Calculated properties

Formula	Symmetry	System	Theory	Remark	Result	lab value
tetragonal As3 Rb1 Zn4	P4/mmm, tetragonal	under biaxial strain of +1% in the (001) plane, other dimensions fixed	PBEsol	-	strain energy 1.172 meV per atom; average of the two in-plane principal stresses (tension taken as positive) 1.012 GPa	-
TiCo4Al3	P4/mmm	-2.4% biaxial strain in the (110) plane	PBEsol	-	density of states within about 0.2 eV of the Fermi energy 0.629 states/eV per atom; strain energy 17.32 meV per atom; average of the two in-plane principal stresses (tension taken as positive) -9.984 GPa	-
tetragonal Co4 Rh1	I4/m, tetragonal	-	optPBE-vdW	-	E_form 0.04 eV atom⁻¹	-
rhombohedral Cd1 O6 Si1 Zn3	R3m, rhombohedral	-	r2SCAN	-	E_form -1.57 eV atom⁻¹	-
tetragonal Al1 Fe6 Ta1	P4/mmm, tetragonal	-	LAK	-	net magnetization 1.58 μB per atom	-
orthorhombic Rh1 Ti1	Pmma, orthorhombic	-	PBEsol	-	average volume per atom 14.4 Å³/atom	Rh1 Ti1 (P4/mmm): volume 14.60 Å³/atom (diffraction)
hexagonal Ir1 Ni5	P-62m, hexagonal	pressure: 8 GPa	PBEsol	-	average volume per atom 10.8 Å³/atom	-
rhombohedral sulfur	R-3, rhombohedral	pressure: 1 GPa	LDA	-	lowest zone-center optical phonon frequency (negative if imaginary) 148.4 cm^-1	-
NaPrRuH6	F-43m	-	SevenNet-0 (machine-learned potential)	without LO-TO splitting	highest-frequency Γ mode without LO–TO splitting 1829 cm^-1	-
monoclinic Fe9 Mn3 Ni1 Pt2	Cm, monoclinic	-	PBEsol	doubtful	average Pt-site bond length (12 nearest neighbors) 2.581 angstrom	-
cubic Ba1 Cd1 Na1 Sb1	P-43m, cubic	-	r2SCAN+SOC	doubtful: it includes the strain energy of another functional's geometry	energy relative to the ordered F-43m structure 108.6 meV per atom	-
orthorhombic Pd2 Ru3 Sc6	Immm, orthorhombic	-	PBEsol	-	density of states within about 0.4 eV of the Fermi energy 0.510 states/eV per atom; G_Hill 45.49 GPa; VRH-averaged elastic modulus E 121.7 GPa; Poisson's ratio (Voigt–Reuss–Hill average) 0.338; longitudinal wave speed cL in a polycrystal 5.240 km s⁻¹; polycrystalline transverse sound velocity 2.595 km s⁻¹	-